Computed values

| Crystal | Symmetry | Theory | Remark | Result | observed |
|---|---|---|---|---|---|
| HgCu2GeS2Se2 | Fmm2 | DFT (PBEsol) | - | volume 21.1 Å³/atom | - |
| BaSrMg4In2Ga2 | Amm2 | r2SCAN meta-GGA | without LO-TO splitting | highest zone-center phonon 230 cm-1 | - |
| PdZr2Si2 | Immm | SevenNet-0 (machine-learned potential) | - | bulk modulus 157 GPa | - |
| Ba3Al2MoO9 | P-3m1 | rMS-RPBEl | - | formation energy -2.57 eV/atom | - |
| InPtRh2 | I4/mmm | HISS+SOC | - | density of states within about 0.2 eV of the Fermi level 0.826 states/eV per atom; mean Fermi velocity 3.040 10⁵ m/s | - |
| PtTe2 | Pnnm | HSE06 hybrid DFT | - | volume 25.6 Å³/atom | PtTe2 (P-3m1): volume = 24.43 Å³/atom (diffraction) |
| Na2SrPbI6 | R3 | DFT-LDA | doubtful: it includes the strain energy of another functional's geometry | formation energy -1.48 eV/atom | - |
| LiSi2P3 | Imm2 | r2SCAN meta-GGA | - | volume 19.0 Å³/atom | - |